Simulation summary

formula; symmetry; system; method; remark; result; experiment
Si3As4; P-43m; -; r²SCAN+rVV10; -; volume 21.4 Å³ per atom; -
Mg4VO5; #166; temperature: 300; Boltzmann equation in PET-OMat, on a structure that the potential relaxed and DFT didn't; without scattering by spins; "mean lattice thermal conductivity at 300 K by the Boltzmann equation in a learned potential 20.38 W/(m K); lattice thermal conductivity in its best direction at 300 K by the Boltzmann equation in a learned potential 22.75 W/(m K); lattice thermal conductivity in its worst direction at 300 K by the Boltzmann equation in a learned potential 15.64 W/(m K); ratio of the best direction's lattice thermal conductivity to the worst's at 300 K by the Boltzmann equation in a learned potential 1.45; mean lattice thermal conductivity with one isotope of each element at 300 K by the Boltzmann equation in a learned potential 21.67 W/(m K); lattice thermal conductivity along a at 300 K by the Boltzmann equation in a learned potential 22.75 W/(m K)"; -
Y3GaTe2; Immm; -; DFT (r2SCAN); -; "density 5.76 g/cm³; energy above competing phases 19 meV/atom; cohesive energy 4.61 eV/atom; states at Fermi level 0.26 per eV per atom"; -
rock-salt cadmium monosulfide; -; -; phonons at Γ and the response to a field (r²SCAN+rVV10); -; "static permittivity, as AMSET was given it 26.2; polar phonon's effective energy 34 meV"; -
SrLa5In6; #71; -; DFT (r2SCAN); -; "density 6.51 g/cm³; energy above competing phases 27 meV/atom; cohesive energy 3.60 eV/atom; states at Fermi level 0.59 per eV per atom"; -
ZrNiAl-type YPdAl; -; -; DFT (r2SCAN); -; bulk modulus 100 GPa; -
Ni2GeO4; Fd-3m; -; DFT (r2SCAN); -; formation energy -1.50 eV per atom; -
Sc5TiN6; #12; -; DFT (r2SCAN); -; formation energy -2.15 eV per atom; -
In2GeTe; #122; -; G0W0 from r²SCAN (with r²SCAN's spin-orbit coupling added); -; "calculated least direct gap by G0W0 with spin-orbit coupling 0.28 eV; calculated excess of the least direct gap over the band gap by G0W0 with spin-orbit coupling 0.00 eV"; -
V6CoNi; #200; (221) surface plane, nonmagnetic calculation; DFT (r2SCAN); -; work function 3.94 eV; -
CaBi2Se4; R-3m; bands: hse06, direction: fastest, kelvin: 300, field: 100, length: 50, deformation: 0.5; ensemble Monte Carlo (on r²SCAN's valleys corrected by HSE06, with an input set by hand); with an input chosen by hand; "maximum drift velocity of electrons 0.87 10⁷ cm/s; field at which electrons reach 90% of their maximum velocity 52 kV/cm; drift velocity of electrons at 100 kV/cm 0.81 10⁷ cm/s; mean energy of electrons at 100 kV/cm 0.301 eV; mean velocity of electrons over their first 50 nm at 100 kV/cm 1.11 10⁷ cm/s; electron mobility along the field by Monte Carlo 190 cm²/(V s)"; -
Ti3Sn2O10; #35; -; r²SCAN with the gap of HSE06, with independent particles; -; "highest principal long-wave refractive index 2.31; energy of the single oscillator that stands for its dispersion 7.4 eV"; -
magnetoplumbite-type calcium hexaluminate; -; -; G0W0 with the Bethe-Salpeter equation (from r²SCAN); -; "calculated optical gap by G0W0 and the Bethe-Salpeter equation 7.37 eV; energy of the lowest direct exciton by G0W0 and the Bethe-Salpeter equation 7.37 eV; binding energy of the lowest singlet exciton on G0W0's levels 0.446 eV"; -
KSb2Se4; P-1; -; r²SCAN+rVV10; -; magnetic moment 0.00 μB per atom; -
KGaTe2; #122; -; DFT (r2SCAN); -; "density 4.15 g/cm³; energy above competing phases 35 meV/atom; cohesive energy 2.87 eV/atom"; -
Ti2NbO6; P-31m; -; r²SCAN+rVV10; -; "spin polarisation of the current, negative for the minority spin 98 %; root-mean-square Fermi velocity 1.58 10⁵ m/s; lowest plasma frequency of any direction 1.45 eV; resistivity times mean free path 25.6 10⁻¹⁶ Ω m²; resistivity times mean free path, along the best axis 16.1 10⁻¹⁶ Ω m²; resistivity times mean free path, along the worst axis 36.4 10⁻¹⁶ Ω m²"; -
YSn2; #63; (041) surface plane; DFT (r2SCAN); -; work function 4.27 eV; -
MnFeAl4; #123; -; DFT (r2SCAN); -; bulk modulus 116 GPa; -
MgSnAsP; I212121; temperature: 300, mass of: P, mass: 74.9; Boltzmann equation in r²SCAN, with P's mass set to 74.9; -; "mean lattice thermal conductivity at 300 K by the Boltzmann equation in r2SCAN, with one element's mass changed 15.07 W/(m K); lattice thermal conductivity in its best direction at 300 K by the Boltzmann equation in r2SCAN, with one element's mass changed 15.89 W/(m K); lattice thermal conductivity in its worst direction at 300 K by the Boltzmann equation in r2SCAN, with one element's mass changed 14.26 W/(m K); ratio of the best direction's lattice thermal conductivity to the worst's at 300 K by the Boltzmann equation in r2SCAN, with one element's mass changed 1.11; mean lattice thermal conductivity with one isotope of each element at 300 K by the Boltzmann equation in r2SCAN, with one element's mass changed 15.40 W/(m K); mean width of the phonons, as a share of their frequency, at 300 K by the Boltzmann equation in r2SCAN, with one element's mass changed 0.62 %"; -
Al9Si2O16(BO3); Cm; (10-1) surface; DFT (r2SCAN); may be polar; surface energy 1.60 J/m²; -
SrLaNiRuO6; Pc; (10-2) surface; DFT (r2SCAN); may be polar; surface energy 1.37 J/m²; -
Cd2ZnSe3; #9; -; hybrid DFT (HSE06); -; calculated least direct gap 1.75 eV; Cd2ZnSe3 (alloy, P63mc): band gap = 1.99 eV (295 K, photoluminescence)
SmMoO4F; P21/c; -; DFT (r2SCAN); -; volume 14.7 Å³ per atom; -
silver metasilicate; #19; -; G0W0 with the Bethe-Salpeter equation (from r²SCAN); -; "calculated optical gap by G0W0 and the Bethe-Salpeter equation 2.06 eV; energy of the lowest direct exciton by G0W0 and the Bethe-Salpeter equation 2.06 eV; calculated binding energy of the exciton that the optical gap counts 0.28 eV"; -